Simulation summary

formula	symmetry	theory	remark	E_f [eV atom⁻¹]	expt.
Hf4InB2P	P-6m2, hexagonal	r²SCAN	-	-0.76	-
Ba4MgTe5	I4/mmm	r²SCAN	-	-1.80	-
iron diphosphide	I4/mcm, tetragonal	HSE06	-	0.35	FeP2 (Pnnm): formation enthalpy = -221 kJ/mol, or -0.7635 eV/atom (298 K, relative to white phosphorus)
yttrium disilicate	Fd-3m, cubic	PBEsol	-	-3.22	-
Al2ZrO5	Cmcm	r2SCAN+D3(BJ)	-	-3.39	-
manganese telluride	P6_3/mmc, hexagonal	SevenNet-l3i5 (machine-learned potential)	not the ground state	-0.13	formation enthalpy = -0.563 eV per atom (at 298 K, from electromotive forces at 300–450 K)
TaCr2S6	C2/m, monoclinic	HSE06	doubtful: it includes the strain energy of another functional's geometry	-0.88	-
Zn6S2Te3Se	P1	PBEsol	-	-0.56	-
GaB4P4Sb	Imm2	RPA@r2SCAN	-	-0.19	-
SrLaAg2As2	P-3m1, trigonal	HSE06	doubtful: it includes the strain energy of another functional's geometry	-0.90	-
NaLi3Cl2I2	C2, monoclinic	HSE06	doubtful: it includes the strain energy of another functional's geometry	-1.66	-
Sr2AuO2Br	R-3m, rhombohedral	PBEsol	-	-2.09	-